DFT results

- KCo2Mg9 (space group P6/mmm): MACE-MPA-0 (machine-learned potential) bulk modulus B 24 GPa
- cubic Hf3SnO8 (space group P-43m): PBEsol (remark: doubtful) average electron effective mass 0.72 m0
- orthorhombic ZrGeO4 (zirconium germanate) (space group Cmmm): PBE average volume per atom 11.5 Å^3/atom; vs measured: ZrGeO4 (I41/a): volume 10.41 Å³/atom (diffraction)
- monoclinic Co5PdNi (space group Cm), (001) plane strained biaxially by -1%: MACE-MPA-0 (machine-learned potential) average volume per atom 11.6 Å^3/atom
- SnSi2GeSe8 (space group P2): PBEsol average Se-site bond length (3 nearest neighbors) 2.745 angstrom
- orthorhombic MgCd2ZnO4 (space group Amm2): PBEsol average volume per atom 13.9 Å^3/atom
- ZrVP2Cl2, sheet: AM05 DOS near EF (about ±0.2 eV) 0.651 states/eV per atom, spin polarization P close to the Fermi level 73.40 %, largest on-site spin moment 0.844 μB
- trigonal GeSi3 (space group P3m1): PBE average electron effective mass 0.28 m0
- rhombohedral HfTiC (space group R3m): PBEsol average volume per atom 14.4 Å^3/atom
- orthorhombic PbSnO2 (space group Cmc2_1), P = 4.5 GPa: HSE06 calculated minimum direct band gap 2.123 eV
- trigonal In3GaSe2S2 (space group P3m1): PBE+D3(BJ) (remark: without LO-TO splitting) highest Γ-point phonon frequency 283 cm-1
- hexagonal HgS (mercury sulfide) (space group P6_3mc), uniaxial strain ε = +2% along [11-20]: PBEsol average volume per atom 25.6 Å^3/atom; vs measured: unstrained HgS (F-43m): volume 25.05 Å³/atom (diffraction)